## RuSbP in Pmn21
r2SCAN meta-GGA results
a-axis lattice constant: 3.067 angstrom
b: 5.558 angstrom
cell parameter along the c axis: 6.304 angstrom
mass density: 7.844 g cm⁻³
⟨d_NN⟩: 2.433 angstrom

## Ni2MoW5 in P-4m2
r2SCAN meta-GGA results
a-axis lattice constant: 4.895 angstrom
cell parameter along the c axis: 4.856 angstrom
mass density: 16.16 g cm⁻³
⟨d_NN⟩: 2.509 angstrom

## kesterite ZnCu2GeSe4
HSE06 hybrid DFT results
a-axis lattice constant: 5.639 angstrom
cell parameter along the c axis: 11.12 angstrom
mass density: 5.455 g cm⁻³
⟨d_NN⟩: 2.410 angstrom
experiment: a = 5.607, c = 11.04 Å (powder XRD); ZnCu2GeSe4 (tetragonal stannite, I-42m): density 5.54 g/cm³ (calculated from X-ray cell)

## B6As5Sb in Cm, (001) plane strained biaxially by +1%
HSE06 hybrid DFT results
a-axis lattice constant: 18.00 angstrom
b: 3.462 angstrom
cell parameter along the c axis: 5.932 angstrom
mass density: 5.360 g cm⁻³
⟨d_NN⟩: 2.083 angstrom
minimum distance from As to its nearest neighbors: 2.035 angstrom

## CuPdCo4 in P-6, +0.8% [11-20] uniaxial strain
GGA-PBEsol results
a-axis lattice constant: 4.370 angstrom
cell parameter along the c axis: 4.103 angstrom
mass density: 9.871 g cm⁻³
⟨d_NN⟩: 2.487 angstrom
minimum distance from Co to its nearest neighbors: 2.468 angstrom
longest Co–neighbour distance in the first coordination sphere: 2.642 angstrom

## Co4Ru5 in I4/mmm, -1% uniaxial strain along [110]
r2SCAN meta-GGA results
a-axis lattice constant: 7.684 angstrom
cell parameter along the c axis: 3.674 angstrom
mass density: 11.35 g cm⁻³
⟨d_NN⟩: 2.531 angstrom
minimum distance from Co to its nearest neighbors: 2.513 angstrom
longest Co–neighbour distance in the first coordination sphere: 2.600 angstrom

## D019 WIr3 in P63/mmc
r2SCAN meta-GGA results
a-axis lattice constant: 5.520 angstrom
cell parameter along the c axis: 4.404 angstrom
mass density: 21.73 g cm⁻³
⟨d_NN⟩: 2.717 angstrom
minimum distance from W to its nearest neighbors: 2.720 angstrom
longest W–neighbour distance in the first coordination sphere: 2.760 angstrom
experiment: a = 5.499, c = 4.394 Å (powder, time-of-flight neutron diffraction)

## IrMnZr in Imma, (001) plane strained biaxially by +0.75%
GGA-PBEsol results
a-axis lattice constant: 4.900 angstrom
b: 5.345 angstrom
cell parameter along the c axis: 7.137 angstrom
mass density: 12.02 g cm⁻³
⟨d_NN⟩: 2.639 angstrom
minimum distance from Ir to its nearest neighbors: 2.544 angstrom

## Cu3Ni2 in Immm
GGA-PBEsol results
a-axis lattice constant: 2.478 angstrom
b: 3.529 angstrom
cell parameter along the c axis: 12.43 angstrom
mass density: 9.411 g cm⁻³
⟨d_NN⟩: 2.448 angstrom
minimum distance from Ni to its nearest neighbors: 2.441 angstrom

## PtHfSr2O6 in Fm-3m, 10 GPa
HSE06 hybrid DFT results
a-axis lattice constant: 7.903 angstrom
mass density: 8.678 g cm⁻³
⟨d_NN⟩: 2.125 angstrom
minimum distance from O to its nearest neighbors: 1.952 angstrom
longest O–neighbour distance in the first coordination sphere: 1.999 angstrom
volumetric change: -4.599 %

## Zn2Hg4MgTe7 in Imm2
r2SCAN meta-GGA results
a-axis lattice constant: 4.533 angstrom
b: 4.539 angstrom
cell parameter along the c axis: 45.16 angstrom
mass density: 6.615 g cm⁻³
⟨d_NN⟩: 2.760 angstrom

## VSSe in Cm, nonmagnetic calculation
r2SCAN+D3(BJ) results
a-axis lattice constant: 12.25 angstrom
b: 3.232 angstrom
cell parameter along the c axis: 9.616 angstrom
mass density: 4.909 g cm⁻³
⟨d_NN⟩: 2.366 angstrom

## Ni2Pd3PtSi3 in Amm2, (001) plane strained biaxially by +1.5%
r2SCAN meta-GGA results
a-axis lattice constant: 3.629 angstrom
b: 10.71 angstrom
cell parameter along the c axis: 6.180 angstrom
mass density: 9.902 g cm⁻³
⟨d_NN⟩: 2.363 angstrom
minimum distance from Pd to its nearest neighbors: 2.358 angstrom

## Au8In2Bi in P-1, +0.8% biaxial strain in the (100) plane
r2SCAN meta-GGA results
a-axis lattice constant: 5.158 angstrom
b: 5.766 angstrom
cell parameter along the c axis: 8.081 angstrom
mass density: 14.99 g cm⁻³
⟨d_NN⟩: 2.862 angstrom
minimum distance from Au to its nearest neighbors: 2.774 angstrom

## In3B2As5 in Imm2
r2SCAN meta-GGA results
a-axis lattice constant: 3.870 angstrom
b: 19.40 angstrom
cell parameter along the c axis: 5.774 angstrom
mass density: 5.675 g cm⁻³
⟨d_NN⟩: 2.273 angstrom
minimum distance from As to its nearest neighbors: 2.085 angstrom

## PdRhO2 delafossite, -0.8% [0001] uniaxial strain
r2SCAN meta-GGA results
a-axis lattice constant: 3.050 angstrom
cell parameter along the c axis: 17.96 angstrom
mass density: 8.306 g cm⁻³
⟨d_NN⟩: 1.998 angstrom
minimum distance from Pd to its nearest neighbors: 1.988 angstrom
longest Pd–neighbour distance in the first coordination sphere: 1.988 angstrom
experiment: unstrained PdRhO2 (R-3m): a = 3.025 Å (single crystal, 295 K, single-crystal X-ray diffraction)

## Zn4Mg3Se7 in R3m
r2SCAN meta-GGA results
a-axis lattice constant: 4.083 angstrom
cell parameter along the c axis: 70.38 angstrom
mass density: 4.350 g cm⁻³
⟨d_NN⟩: 2.485 angstrom

## Al2NaLiSe4 in Fmm2
HSE06 hybrid DFT results
a-axis lattice constant: 7.832 angstrom
b: 7.833 angstrom
cell parameter along the c axis: 12.94 angstrom
mass density: 3.346 g cm⁻³
⟨d_NN⟩: 2.479 angstrom

## Cd2AuAg3O8 in P-1, (010) plane strained biaxially by -3.6%
r2SCAN meta-GGA results
a-axis lattice constant: 5.687 angstrom
b: 6.014 angstrom
cell parameter along the c axis: 6.276 angstrom
mass density: 8.573 g cm⁻³
⟨d_NN⟩: 2.041 angstrom
minimum distance from Ag to its nearest neighbors: 1.984 angstrom

## CuNb2 in P6_3/mmc, 10 GPa
r2SCAN meta-GGA results
a-axis lattice constant: 4.429 angstrom
cell parameter along the c axis: 5.358 angstrom
mass density: 9.099 g cm⁻³
⟨d_NN⟩: 2.598 angstrom
minimum distance from Cu to its nearest neighbors: 2.557 angstrom
longest Cu–neighbour distance in the first coordination sphere: 2.887 angstrom

## Sn3Mg4GeAs8 in P1, -1% [001] uniaxial strain
HSE06 hybrid DFT results
a-axis lattice constant: 6.934 angstrom
b: 7.307 angstrom
cell parameter along the c axis: 8.444 angstrom
mass density: 4.368 g cm⁻³
⟨d_NN⟩: 2.546 angstrom
minimum distance from Ge to its nearest neighbors: 2.430 angstrom

## Eu3SnZnTe5 in R3m, +1.5% biaxial strain in the (0001) plane
GGA-PBEsol results
a-axis lattice constant: 4.465 angstrom
cell parameter along the c axis: 53.65 angstrom
mass density: 6.872 g cm⁻³
⟨d_NN⟩: 3.113 angstrom
minimum distance from Zn to its nearest neighbors: 2.957 angstrom
longest Zn–neighbour distance in the first coordination sphere: 2.974 angstrom

## PtRh2Mo in Pmm2
r2SCAN meta-GGA results
a-axis lattice constant: 2.757 angstrom
b: 4.373 angstrom
cell parameter along the c axis: 4.815 angstrom
mass density: 14.21 g cm⁻³
⟨d_NN⟩: 2.684 angstrom
minimum distance from Mo to its nearest neighbors: 2.670 angstrom

## Sn2ZrSe6 in P-3m1
r2SCAN+D3(BJ) results
a-axis lattice constant: 3.813 angstrom
mass density: 5.688 g cm⁻³
⟨d_NN⟩: 2.704 angstrom

## Al8Pt4IrCo in C2/m, (010) plane strained biaxially by -2.4%
r2SCAN meta-GGA results
a-axis lattice constant: 13.53 angstrom
b: 4.273 angstrom
cell parameter along the c axis: 7.092 angstrom
mass density: 10.26 g cm⁻³
⟨d_NN⟩: 2.473 angstrom
minimum distance from Co to its nearest neighbors: 2.506 angstrom

## MnFe7B8 in Cm
GGA-PBEsol results
a-axis lattice constant: 7.951 angstrom
b: 5.894 angstrom
cell parameter along the c axis: 5.312 angstrom
mass density: 7.102 g cm⁻³
⟨d_NN⟩: 1.954 angstrom
β angle of the conventional unit cell: 90.02 °

## hexagonal Ta2N in P-31m, (0001) plane strained biaxially by +1.5%
r2SCAN meta-GGA results
a-axis lattice constant: 5.369 angstrom
cell parameter along the c axis: 4.874 angstrom
mass density: 15.39 g cm⁻³
⟨d_NN⟩: 2.159 angstrom
minimum distance from N to its nearest neighbors: 2.154 angstrom
longest N–neighbour distance in the first coordination sphere: 2.175 angstrom
experiment: unstrained Ta2N (hexagonal, P63/mmc): density 15.86 g/cm³ (theoretical density); unstrained Ta2N (β, P-31m): a = 5.285, c = 4.919 Å

## V2TaSi6 in C222, 5 GPa
r2SCAN meta-GGA results
a-axis lattice constant: 4.611 angstrom
b: 7.916 angstrom
cell parameter along the c axis: 6.358 angstrom
mass density: 6.458 g cm⁻³
⟨d_NN⟩: 2.469 angstrom
minimum distance from Ta to its nearest neighbors: 2.566 angstrom

## Hf2SnS5Se in P3m1, +3% biaxial strain in the (0001) plane
HSE06+D3 results
a-axis lattice constant: 3.756 angstrom
cell parameter along the c axis: 18.01 angstrom
mass density: 5.394 g cm⁻³
⟨d_NN⟩: 2.581 angstrom
minimum distance from Se to its nearest neighbors: 2.677 angstrom
longest Se–neighbour distance in the first coordination sphere: 2.677 angstrom

## PtNi2In4 in R-3m, +3% uniaxial strain along [0001]
r2SCAN meta-GGA results
a-axis lattice constant: 4.101 angstrom
cell parameter along the c axis: 27.86 angstrom
mass density: 9.477 g cm⁻³
⟨d_NN⟩: 2.635 angstrom
minimum distance from Pt to its nearest neighbors: 2.648 angstrom
longest Pt–neighbour distance in the first coordination sphere: 2.760 angstrom

## Ga2AuRhLa in P4/nmm
r2SCAN meta-GGA results
remark: doubtful: the k-mesh, or the interpolation on it, may be too coarse
a-axis lattice constant: 4.443 angstrom
cell parameter along the c axis: 10.10 angstrom

## ZnWSe4 in P2/c
GGA-PBEsol results
a-axis lattice constant: 5.635 angstrom
b: 7.538 angstrom
cell parameter along the c axis: 6.172 angstrom
mass density: 7.159 g cm⁻³
⟨d_NN⟩: 2.434 angstrom